First-principles data

crystal, symmetry, system, observed, theory, remark, result
ScAlO₃ perovskite (001) surface, -, 5.0 Å thick layer, -, rigid-ion Morse (force field), -, surface energy per unit area 2.11 J/m²
rutile MgF₂ (001) surface, P4₂/mnm, 6.0 Å thick layer, -, HSE06@PBE, -, CBM depth below vacuum 1.65 eV
ilmenite-type LiNbO₃ (10-11) surface, -, 4.3 Å thick layer, LiNbO3 (R3c): electron affinity 1.5 eV, vdW-DF2, -, CBM depth below vacuum 4.27 eV
YNaOS (11-20) surface, P3m1, 8.5 Å thick layer, -, HSE06@PBE, -, ionization energy 5.71 eV
SnSi₅, P3m1, "substitutional phosphorus impurity at the silicon site (P_Si) (site 2 of 5), sublattice concentration 1/20", -, r2SCAN+rVV10, -, ΔE_sub 0.41 eV
GeSi₂, P-3m1, "neutral native silicon interstitial (Siᵢ), Si-rich case, periodic cell with 24 atoms", -, PBEsol, -, formation enthalpy 3.03 eV
FeNi₃B₄ (010) surface, Amm2, 7.1 Å thick layer, -, PBEsol, -, mean nearest-neighbour distance 1.905 Å; slab thickness d between the centres of the outermost atoms 6.619 Å; minimum interatomic distance 1.673 Å
Ga₂AlAsSb₂ (100) surface, Imm2, 8.6 Å thick layer, -, LAK, -, CBM depth below vacuum 3.97 eV
ordered W₀.₅Mo₀.₅Si₂, C2/m, -, -, PBEsol, -, mean atomic volume 13.3 A^3/atom
Li₃Ag₂ (110) surface, P4/mmm, 4.5 Å thick layer, -, r2SCAN, doubtful: it includes the strain energy of another functional's geometry, surface energy per unit area 0.62 J/m²
Al₆As₅P (10-10) surface, P31m, 18.1 Å thick layer, -, AM05, -, CBM depth below vacuum 3.81 eV
BaMn₂As₂, I4/mmm, -, "ordered moment 3.88 μB (tetragonal ThCr2Si2-type, for Mn, 10 K, neutron powder diffraction)", PBEsol, not the ground state, density of states within about 0.4 eV of the Fermi energy 0.747 states/eV per atom; spin polarisation of the electronic states near the Fermi level -17.42 %; maximum site-projected spin moment 2.091 μ_B